Task: estimate the HSE06@PBE result for InAlO3 (space group C2/m).
Answer: calculated smallest direct gap 4.394 eV

Task: estimate the HSE03 result for cubic CaF2.
Answer: calculated smallest direct gap 9.486 eV
Measurements on CaF2 (Fm-3m) find a smallest direct gap of 12.1 eV (far-UV reflectance).